DFT results

Compound; Symmetry; System; Theory; Remark; Result; experiment
ScNaCl₄; #60; Br_Cl defect (next to 1 Sc), substituted fraction x = 1/16; PBE; -; "unit-cell parameter a 6.388 Å; lattice parameter b 15.68 Å; cell parameter along the c axis 6.428 Å; mean nearest-neighbor distance dNN of the dopant site 2.566 Å; per-atom volume change ΔV/V0 1.345 %"; -
AuSb₂ (gold diantimonide); #205; neutral Sb_Au defect, Au-rich environment, 24 atoms per supercell; PBE; doubtful; formation energy E_f 1.1 eV; -
GaCoHf(101̄0) slab; #189; 17.9 Å thick; PBEsol; -; density of states within about 0.2 eV of the Fermi energy 0.752 states/eV per atom; -
wurtzite boron monoarsenide; #186; -; PET-MAD-S 1.6 (machine-learned potential); -; average volume per atom 14 Å³/atom; BAs (F-43m): volume 13.63 Å³/atom (diffraction)
Zr₂CN; #166; Se_N defect, substituted fraction x = 1/7; r2SCAN; -; density of states within about 0.4 eV of the Fermi energy 0.258 states/eV per atom; -
W₃S₄Se₂; #8; -; SevenNet-0+D3(BJ) (machine-learned potential); -; B0 70 GPa; -
GaInN₂(1 0 0) slab; #31; 6.7 Å thick; HSE06@PBE; -; electron affinity χ 4.4 eV; -
NbMoN2; P-6m2; -; PBEsol; -; frequency of the lowest Γ-point optical mode (negative values denote imaginary frequencies) 162.4 cm⁻¹; -